Simulation summary

With GGA-PBEsol, we obtain for CdAs (space group Pbca) (remark: doubtful: the gap is so narrow that the bands may be crossed or inverted) a calculated band gap E_g of 0.1 eV. With PW91, we obtain for a 2D sheet of SnGeSe4 a calculated band gap E_g of 0.3 eV. With rev-vdW-DF2, we obtain for a 2D sheet of BiPTa2O4S4 (space group Cm) (1L) a calculated band gap E_g of 2.3 eV. Calculations on the (11-20) surface of NbMoN2 (space group P-6m2) (5.9 Å film) with AM05 yield a calculated band gap E_g of 0.0 eV. With GGA-PBEsol, we obtain for a (001)-oriented manganous sulfide surface (space group Fm-3m) (thickness t = 14.9 Å) (remark: not the ground state) a calculated band gap E_g of 0.0 eV. Calculations on Ti2SeS2Te (space group P3m1) with rev-vdW-DF2 yield a calculated band gap E_g of 0.0 eV. With DFT-LDA, we obtain for Sb6STe8 (space group C2/m) a calculated band gap E_g of 0.0 eV. With r²SCAN, we obtain for CuAu-ordered AlGaAs2 (space group P-4m2) a calculated band gap E_g of 1.5 eV. Calculations on a 2D sheet of rhombohedral diantimony triselenide (2-layer slab) with HSE (remark: doubtful: the step to a band edge, which was taken from another method's bands, may not hold here) yield a calculated band gap E_g of 0.5 eV. When bulk Sb2Se3 (orthorhombic, Pnma) is measured, the band gap is 1.2 eV (0 K, approximate). Calculations on ZnCdSeS (space group R3m) with HSE yield a calculated band gap E_g of 1.7 eV. Experimentally, Cd0.5Zn0.5S0.5Se0.5 (wurtzite, P63mc) has a band gap of 2.45 eV (film, 300 K, optical transmission). Calculations on a 2D sheet of germanium(II) iodide with DFT-LDA yield a calculated band gap E_g of 2.0 eV. With DFT-LDA, we obtain for a (101)-oriented GaNaTe2 surface (space group I4/mcm) (thickness t = 15.5 Å) a calculated band gap E_g of 0.6 eV.